We ran DFT-PBEsol on Mg2ZrTiO6 (R3) (+1% biaxial strain in the (11-20) plane) and found that its E_onset (α = 10 μm⁻¹) is 3.770 eV, its optical reflectivity at a wavelength of 589 nm is 16.33 %, its refractive index n (λ = 589 nm) is 2.357, its Im(ñ) at 589 nm is 0.000, its refractive index n (λ = 193 nm) is 2.149 and its Im(ñ) at 193 nm is 1.171.
We ran B1WC on As2S2Se (R3m) (on the lattice of Sb2S2Se) and found that its theoretical energy band gap is 0.86 eV. In the lab, unstrained As2S2Se (amorphous) shows an optical gap of 1.79 eV (298 K, photon energy where absorption coefficient is about 8 cm-1, optical transmission).
We ran AM05 on Ag2Cu5 (R-3m) and found that its electronic DOS in a window of about ±0.2 eV centered on the Fermi energy is 0.290 states/eV per atom.
When C7Si9 (P3m1) (at 2 GPa) is calculated with rev-vdW-DF2, the theoretical energy band gap is 0.00 eV.
When BiEu2Sb2 (Immm) (+2% uniaxial strain along [010], other dimensions held) is calculated with DFT-r2SCAN, the net magnetization is 2.72 μB/atom.
When BaBi2In2O7 (R32) is calculated with LAK (remark: doubtful: it includes the strain energy of another functional's geometry), the ΔH_f is -1.78 eV per atom.
We ran DFT-HSE06 on Cu2Pt3 (R-3m) and found that its electronic DOS in a window of about ±0.2 eV centered on the Fermi energy is 0.633 states/eV per atom.
When Br4I2Sn3 (P-3m1) (-1% biaxial strain in the (0001) plane) is calculated with r2SCAN+rVV10, the relative change in the (0001) interplanar spacing is 1.212 %.
When Hf3O8W (P-4m2) is calculated with SevenNet-0 (machine-learned potential), the lowest ω_opt(Γ) (< 0 if imaginary) is 20.45 cm^-1.
When FeN2Zr4 (Cmcm) (spins ferromagnetic) is calculated with DFT-PBEsol, the electronic DOS in a window of about ±0.4 eV centered on the Fermi energy is 0.553 states/eV per atom and the DOS spin polarization near E_F is -0.02 %.
We ran WC on C15 Fe2Hf and found that its net magnetization is 1.08 μB/atom. Experiment gives it a net moment of 1.12 μB/atom (at 4.2 K).
When Ta2Co2AlAs (Ama2) is calculated with DFT-r2SCAN, the hole eff. mass (directional harmonic avg.) is 0.551 m_0 and the relative energy E_rel (reference: I-42d ordering) is 7.137 meV per atom.
We ran SevenNet-0 (machine-learned potential) on Cu2Se4ZnZr (I-42m) and found that its lowest ω_opt(Γ) (< 0 if imaginary) is 28.78 cm^-1.
We ran HSE12s+SOC on Hf5Ta (P-62m) and found that its electronic DOS in a window of about ±0.2 eV centered on the Fermi energy is 0.887 states/eV per atom.
When Al2B2Nb3W (P3m1) is calculated with DFT-r2SCAN, the theoretical energy band gap is 0.00 eV.
We ran r2SCAN+D3(BJ) on C2F2O4Xe (C2/m) (remark: doubtful) and found that its hole eff. mass (directional harmonic avg.) is 4.998 m_0.
We ran evGW0@r2SCAN on In3AlAs2Sb2 (P-4m2) (on the lattice of In3AlP2Sb2) and found that its theoretical lowest direct bandgap is 0.979 eV.
When C4CaO4 (I4_1/amd) is calculated with DFT-HSE06, the atomic volume is 13.7 Å³ per atom.
We ran PET-MAD-S 1.6 (machine-learned potential) on CaF6S (C2/m) and found that its ΔH_f is -2.43 eV per atom.
When InGa2Al2P5 (I-4m2) (-3% biaxial strain in the (001) plane) is calculated with DFT-HSE06, the theoretical energy band gap is 1.90 eV.
We ran optB88-vdW on CaCdO7V2 (C2) and found that its theoretical lowest direct bandgap is 3.078 eV.
When Ge4Se5Sn (C2/m) (+0.5% uniaxial strain along [100]) is calculated with MACE-MPA-0 (machine-learned potential), the strain energy is 0.080 meV per atom and the σ_uniaxial (tensile > 0) is 0.220 GPa.
When CoGe2 (C2/m) (+2% biaxial strain in the (001) plane) is calculated with DFT-PBEsol, the electronic DOS in a window of about ±0.2 eV centered on the Fermi energy is 0.522 states/eV per atom, the strain energy is 7.986 meV per atom and the average in-plane stress (σ_xx + σ_yy)/2 (tensile > 0) is 4.274 GPa.
When C11H7AuIN (P-1) is calculated with HSE06+D3(BJ), the theoretical lowest direct bandgap is 3.482 eV.